Calculated properties

* In3AlAs3Bi (space group Amm2, no. 38): PW91 wavenumber of the lowest-lying optical phonon at the Brillouin zone centre (negative if imaginary) 18.54 cm^-1
* SiGe (space group P6_3/mmc, no. 194): DFT-PBEsol volume per atom 18 Å³/atom
* cubic perovskite BaTiO3: DFT-PBE a-axis lattice constant 4.019 angstrom, ρ_calc 5.964 g/cc, nearest-neighbor distance averaged over all atoms 2.176 angstrom, minimum distance from Ti to any other atom 2.010 angstrom [measured: a = 4.01 Å (cubic perovskite, just above 120 C), density 6.02 g/cm³ (cubic)]
* SnCSi (space group Cm, no. 8): DFT-PBEsol ρ_calc 5.303 g/cc, nearest-neighbor distance averaged over all atoms 1.903 angstrom, a-axis lattice constant 11.82 angstrom, unit-cell parameter b 3.301 angstrom, c lattice constant 5.560 angstrom, angle between the a and c axes of the conventional cell 113.5 degrees
* HfTiN2 (space group P4/mmm), at 6 GPa: DFT-PBEsol a-axis lattice constant 3.074 angstrom, c lattice constant 4.334 angstrom, ρ_calc 10.31 g/cc, nearest-neighbor distance averaged over all atoms 2.167 angstrom, minimum first-shell coordination distance d_min of Hf 2.167 angstrom, longest Hf bond length in the first coordination shell 2.174 angstrom
* rutile HfO2: LAK (remark: doubtful: it includes the strain energy of another functional's geometry) formation energy per atom -3.9 eV atom⁻¹ [measured: HfO2 (hafnia): formation enthalpy -1113 kJ/mol, or -3.8457 eV/atom (298.15 K)]
* Ba2SnTiO6 (space group P4/mmm, no. 123), started as Pmm2: DFT-HSE06 theoretical bandgap energy 3.7 eV
* Pb2HfTiO6 (space group P4/mmm, no. 123): r2SCAN+rVV10 (remark: doubtful) CBM effective mass 0.79 m_0
* Bi2Sb4Se6Te3, atomically thin sheet: GLLB-SC hole effective mass m_h* harmonically averaged over directions 0.964 m_0
* MgZn2S3 (space group Cm), Imm2 order: DFT (LDA) volume per atom 20 Å³/atom
* GaNbO4 (space group C2/m, no. 12): HSE06@PBE theoretical bandgap energy 5.6 eV
* Ba2ZrTiO6 (space group P4/mmm), +1.5% biaxial strain in the (001) plane, other dimensions held: DFT-PBE nearest-neighbor distance averaged over all atoms 2.224 angstrom, minimum first-shell coordination distance d_min of Ba 2.944 angstrom, longest Ba bond length in the first coordination shell 2.952 angstrom
* SiPCl (space group P1, no. 1), +1.6% uniaxial strain along [001], other dimensions held: PBEsol+D3(BJ) (remark: doubtful) CBM effective mass 0.91 m_0
* Ga4NP3 (space group R3m, no. 160): GFN1-xTB (tight binding) volume per atom 20 Å³/atom
* Ni2CoPd (space group P-6m2, no. 187): vdW-DF net spin moment 0.8 μB per atom
* L12 ScPt3 (space group Pm-3m): CHGNet 0.3.0 (machine-learned potential) volume per atom 16 Å³/atom [measured: volume 15.45 Å³/atom (diffraction)]
* EuZn2CSe (space group P3m1, no. 156), -1% biaxial strain in the (0001) plane: DFT-PBE largest atomic spin magnetic moment 6.565 μB, energy difference ΔE with respect to the unstrained lattice 1.623 meV per atom, direction-averaged in-plane stress σ_ip (positive for tension) -1.361 GPa
* MgSiNSb (space group P3m1, no. 156), -2% uniaxial strain along [0001]: RPBE volume per atom 20 Å³/atom
* NaAgHgTe2 (space group P-4m2, no. 115): DFT-r2SCAN (remark: doubtful: it includes the strain energy of another functional's geometry) formation energy per atom -0.4 eV atom⁻¹
* BaSrZr2O6 (space group Fm-3m, no. 225): HSE06@PBE theoretical bandgap energy 5.2 eV
* Mn2Fe2CoNi3 (space group P4mm, no. 99), +3% biaxial strain in the (001) plane, other dimensions held: MEAM (force field) energy difference ΔE with respect to the unstrained lattice 22.85 meV per atom, direction-averaged in-plane stress σ_ip (positive for tension) 9.767 GPa
* hexagonal diamond Si (space group P6_3/mmc, no. 194), -0.5% biaxial strain in the (10-10) plane: SCC-DFTB (tight binding) hole effective mass m_h* harmonically averaged over directions 0.215 m_0, energy difference ΔE with respect to the unstrained lattice 0.681 meV per atom, direction-averaged in-plane stress σ_ip (positive for tension) -1.078 GPa [measured: unstrained Si (Fd-3m): hole mass 0.49 m_e (300 K)]
* Sr2AlBiO6 (space group Fm-3m, no. 225): DFT-PBEsol volume per atom 13 Å³/atom
* AgScO2 (space group I4_1/amd, no. 141): vdW-DF CBM effective mass 0.35 m_0
* Ti2Fe4SnC (space group P4/mmm, no. 123), at 8 GPa: DFT-PBEsol (remark: doubtful) N(E) within ~0.2 eV of E_F 0.280 states/eV per atom
* Mg3CTe (space group Pm-3m, no. 221), +2.4% biaxial strain in the (001) plane, other dimensions held: DFT-PBEsol theoretical minimum direct energy gap 0.668 eV
* VWO5 (space group I4mm, no. 107), at 12 GPa: DFT-PBE net spin moment 0.0 μB per atom
* TiSTe, sheet, -0.75% uniaxial strain in its plane, at right angles to a shortest lattice vector: DFT-PBEsol N(E) within ~0.2 eV of E_F 0.317 states/eV per atom, energy difference ΔE with respect to the unstrained lattice 0.570 meV per atom, 2D uniaxial stress σ (positive in tension) -0.458 N/m
* SnWTe4 (space group P-6m2, no. 187), -1.5% biaxial strain in the (0001) plane: rev-vdW-DF2 N(E) within ~0.2 eV of E_F 0.408 states/eV per atom, direction-averaged in-plane stress σ_ip (positive for tension) -1.247 GPa
* ScGa2AlO6 (space group R3), +4.5% shear strain between [0001] and [11-20]: SevenNet-l3i5 (machine-learned potential) energy difference ΔE with respect to the unstrained lattice 4.894 meV per atom, shearing stress 3.397 GPa
* Fe2CoNi (space group P4/mmm, no. 123): DFT-PBE (remark: doubtful) average electron speed at the Fermi level 2.315 10⁵ m/s
* Ga2Al2As3Bi (space group Pm), +3% biaxial strain in the (001) plane, other dimensions held: DFT-PBE energy difference ΔE with respect to the unstrained lattice 18.26 meV per atom, direction-averaged in-plane stress σ_ip (positive for tension) 3.518 GPa